- Pt₃Si (C2/m): SCAN+rVV10 DOS within ~0.4 eV of EF 0.328 states/eV per atom
- CeRh₂Ge₂ (I4/mmm), (100) surface, slab thickness = 6.2 Å: DFT-HSE06 (remark: doubtful: it includes the strain energy of another functional's geometry) surface energy per unit area 1.6 J/m^2
- Ti4Mo3 (R-3m): DFT-HSE06 (remark: doubtful: it includes the strain energy of another functional's geometry) enthalpy of formation 0.0 eV/atom
- TeSe₃O₈ (Pm): evGW@r²SCAN strong-absorption onset (α = 10 μm⁻¹) 6.093 eV, reflectivity R(λ = 589 nm) 11.01 %, index of refraction at 589 nm 1.993, k at 589 nm 0.000, index of refraction at 193 nm 3.065, k at 193 nm 0.464
- Ba3Au (Cmcm), neutral H interstitial, 24-atom cell: DFT-HSE06 DOS within ~0.4 eV of EF 0.944 states/eV per atom
- Rh2ZnIn2 (P4/mbm), (100) surface, 9.8 Å film: DFT-PBEsol work function Φ 4.4 eV
- scheelite YNbO₄: DFT-HSE06 unit-cell parameter a 5.187 angstrom, cell length c 10.98 angstrom, calculated density 5.526 g cm⁻³, average nearest-neighbor distance 1.941 angstrom, shortest nearest-neighbor distance 1.861 angstrom; vs measured: a = 5.16, c = 10.89 Å (fergusonite-(Y), scheelite type), density 5.7 g/cm³ (fergusonite, tetragonal, natural mineral)
- BaRu2Ge2 (Fddd), neutral Ru interstitial, 30-atom cell: DFT-PBEsol DOS within ~0.4 eV of EF 0.485 states/eV per atom
- MnFePd₂PtNi₃ (Pmmm): SOGGA11 (remark: doubtful: it includes the strain energy of another functional's geometry) mixing enthalpy with respect to Pmmm MnFePt₃Ni₃ and Pmmm MnFePd₃Ni₃ 4.739 meV/atom
- Mn2FeGa (F-43m), (110) surface, 4.0 Å film: DFT-HSE06 DOS within ~0.2 eV of EF 0.308 states/eV per atom, DOS spin polarization near EF 22.37 %, maximum site-projected spin moment 4.073 Bohr magnetons
- Ru₂CuAl₃ (P4/mmm): AM05 (remark: doubtful: the average over energy may be far from the value at the Fermi level itself, and can even change the other way) DOS within ~0.4 eV of EF 0.406 states/eV per atom
- Pd₄Bi₃ (I4/mmm): DFT-r2SCAN unit-cell parameter a 3.559 angstrom, cell length c 22.24 angstrom
- Pd2Al (Pnma), (001) surface, 15.6 Å film: DFT-r2SCAN work function Φ 4.5 eV
- CrMnAs (P4/nmm), Mg on the Mn site (Mg_Mn), 1/8 substitution: DFT-HSE06 DOS within ~0.4 eV of EF 0.202 states/eV per atom, DOS spin polarization near EF -8.14 %, total spin moment per cell 4.884 Bohr magnetons, maximum site-projected spin moment 4.073 Bohr magnetons
- Rb4K8Tl4SeCl15 (Cm): r²SCAN+D3(BJ)-ATM maximum site-projected spin moment 0.576 Bohr magnetons
- cubic K₂GeF₆, (110) surface, slab thickness = 8.7 Å: DFT-HSE06 ionization potential 10.2 eV
- CaMg5Ga2 (Immm), Cd substituting for Ga, 1 in 6: DFT-PBEsol substitution energy E_sub 0.3 eV
- Zr₄CoNi (I422): DFT (LDA) DOS within ~0.4 eV of EF 1.219 states/eV per atom
- AgSnBi (R-3m), neutral Sn vacancy, 24-atom cell: vdW-DF-cx DOS within ~0.4 eV of EF 0.300 states/eV per atom
- monoclinic AlNbO4 (C2/m): optB86b-vdW theoretical largest energy gap near the Fermi level 3.640 eV, theoretical gap between the highest occupied and lowest unoccupied levels 3.640 eV
- Fe₃Al₂Si (P6₃/mmc): DFT-r2SCAN enthalpy of formation -0.2 eV/atom
- MnFe₈Co₃Ni₄ (P4mm), Ge on the Ni site (Ge_Ni) (site 4 of 4), 12.5% Ge substitution: DFT-PBEsol (remark: doubtful) DOS within ~0.4 eV of EF 1.196 states/eV per atom, DOS spin polarization near EF -6.44 %, total spin moment per cell 43.2 Bohr magnetons, maximum site-projected spin moment 2.563 Bohr magnetons
- Ba3V2O8 (R-3m): DFT-HSE06 unit-cell parameter a 5.808 angstrom, cell length c 21.25 angstrom, calculated density 5.151 g cm⁻³, average nearest-neighbor distance 1.920 angstrom, average bond length from Ba to its 6 closest atoms 2.808 angstrom; vs measured: a = 5.781, c = 21.289 Å (powder X-ray diffraction), density 5.2 g/cm³ (Sr3(PO4)2 type, single crystal, X-ray density, X-ray diffraction)
- H₆AlO₄I (C2/c), Se on the I site (Se_I), 1/4 substitution: r²SCAN+D3(BJ)-ATM (remark: doubtful: it includes the strain energy of another functional's geometry) substitution energy E_sub 2.5 eV